First-principles data

Al1 Cl5 H2 (space group P1) by GAM → average electron effective mass 0.51 mₑ
Mo1 W1 (space group Cmm2), (001) biaxial strain, ε∥ = +3%, ε⊥ = 0 by WC → mean density of states in a window of roughly ±0.2 eV centred on EF 0.590 states/eV per atom, strain energy Es 57.17 meV atom⁻¹, mean in-plane normal stress in the tension-positive convention 18.03 GPa
Ge1 Hf2 O8 Sn1 (space group I-4m2), under +2.25% shear between [110] and [001] by GLLB-SC (remark: doubtful) → mh* (harmonic average over directions) 1.814 mₑ
Ge2Sn2Se3Te (space group Amm2) by rVV10 → V/N 28 Å³/atom
Ca2 Pt1 Rh1 Si2 (space group P21/m), (001) biaxial strain, ε = -1.5% by PET-OMat-S (machine-learned potential) → strain energy Es 3.415 meV atom⁻¹, mean in-plane normal stress in the tension-positive convention -1.893 GPa
In1 N1 Zn1 (space group P4/nmm) by LDA → mean density of states in a window of roughly ±0.2 eV centred on EF 0.335 states/eV per atom
C5H5N3O (space group P-1), at a pressure of 2 GPa by vdW-DF3-opt1 → V/N 8 Å³/atom; vs experiment: C5H5N3O (P-1) at ambient pressure: volume = 9.62 Å³/atom (122 K, diffraction)
Ag3 Co1 Cu4 (space group P2/m) by HSE06 → mean density of states in a window of roughly ±0.2 eV centred on EF 0.227 states/eV per atom, spin polarisation in the vicinity of the Fermi level -8.99 %, maximum spin magnetic moment on a single atom 2.007 μB